We ran N12 on In4ZrTe4 (P-1, triclinic) (+2% uniaxial strain along [001]) and found that its volume is 30.6 Å³ per atom. When CsVN2 (Fd-3m, cubic) is calculated with DFT-HSE06, the bulk modulus is 120 GPa. We ran DFT-r2SCAN on Zr3W3Ir2 (Pmm2, orthorhombic) and found that its volume is 17.3 Å³ per atom. When Ni2CoAl3 (P3m1, trigonal) is calculated with HSE03, the net moment is 0.37 μB per atom. We ran MACE-MPA-0 (machine-learned potential) on MgSn3Se3Te (Pmm2, orthorhombic) and found that its lowest optical phonon at the zone centre (negative if imaginary) is -95.99 cm⁻¹. When TiTlBr6 (R-3, rhombohedral) is calculated with optB88-vdW, the calculated band gap is 0.00 eV. When CClSb (I4mm, tetragonal) is calculated with rVV10, the elastic constant C11 is 6.13 GPa, the elastic constant C12 is 8.25 GPa, the elastic constant C13 is 2.20 GPa, the elastic constant C33 is 21.71 GPa and the elastic constant C44 is -2.46 GPa. We ran DFT-HSE06 on WRu8 (I4/mmm) and found that its energy of formation is 0.12 eV per atom. When V3Pt5 (P4/mmm, tetragonal) is calculated with DFT-PBEsol, the bulk modulus is 268 GPa. When Tl4WO5 (I4, tetragonal) is calculated with MGGAC, the mean electron mass is 0.34 electron masses. When CaInBr3 (R3m, rhombohedral) (on the lattice of CaInCl3) is calculated with DFT-PBEsol, the elastic constant C33 is 37.64 GPa, the elastic constant C44 is 18.59 GPa, the Poisson's ratio (Hill average) is 0.406, the longitudinal speed of sound in a polycrystal is 3.276 km/s, the transverse speed of sound in a polycrystal is 1.305 km/s and the elastic Debye temperature is 140.5 K. We ran EAM (force field) on Ti2CuAl2 (I4mm, tetragonal) (+1% biaxial strain in the (001) plane) and found that its volume is 16.3 Å³ per atom. When GaAl2B2Sb5 (R3m, rhombohedral) is calculated with DFT-PBEsol, the volume is 24.4 Å³ per atom. When BaHfSb2O8 (C2/m, monoclinic) (on the lattice of BaHfAs2O8) is calculated with DFT-r2SCAN (remark: doubtful), the hole mass (harmonic mean over directions) is 1.452 m_e. We ran MACE-MPA-0 (machine-learned potential) on Sc2MnAgC (P4/mmm, tetragonal) (+1.5% shear strain between [001] and [110]) and found that its energy relative to the unstrained cell is 0.515 meV/atom and its shear stress is 0.695 GPa. We ran DFT-PBEsol on Mn4AuSn5 (P4/mmm) and found that its density is 9.473 g/cm³, its mean distance to the nearest neighbour is 2.810 Å, its lattice constant a is 3.332 Å, its lattice constant c is 15.95 Å and its mean distance from the Mn site to its first shell of neighbours is 2.974 Å. When Pt2CoNiAl6 (Pm, monoclinic) (+3% biaxial strain in the (001) plane) is calculated with PET-OMat-S (machine-learned potential), the volume is 15.6 Å³ per atom. When ordered Al1.5Ga0.5Se3 (Cm, monoclinic) is calculated with DFT-r2SCAN, the volume is 27.9 Å³ per atom. We ran DFT-PBEsol on BaMnSb2 (P4/nmm, tetragonal) (on the lattice of SrMnSb2) and found that its largest spin moment on one atom is 3.477 μB. In experiments on BaMnSb2 (I4/mmm), the ordered moment is 3.95 μB (for Mn, at 4 K, by neutron diffraction, on a single crystal). When Pd2AuSn (P4/mmm, tetragonal) is calculated with DFT-HSE06, the lowest optical phonon at the zone centre (negative if imaginary) is 55.92 cm⁻¹. When Ag15P4S16Cl3 (I-43d, cubic) (+3% biaxial strain in the (110) plane) is calculated with r2SCAN+D3(BJ) (remark: doubtful: the cells may differ in a second way, such as a distortion that only some of them made, so their differences needn't come from the stated change), the volume is 21.4 Å³ per atom. Experiment gives unstrained Ag15P4S16Cl3 (I-43d) a volume of 21.49 Å³/atom (diffraction). When Sr3Al3Ge2TaO14 (P321, trigonal) (on the lattice of Sr3Ga3Ge2TaO14) is calculated with SCAN (remark: doubtful), the hole mass (harmonic mean over directions) is 2.963 m_e. We ran DFT-r2SCAN on Fe3GeO4 (I-42m, tetragonal) (at 1.5 GPa) (remark: not the ground state) and found that its net moment is 1.50 μB per atom. We ran DFT-r2SCAN on ordered Cd0.25Hg0.25Zn0.5Te (Pm, monoclinic) and found that its bulk modulus is 44 GPa.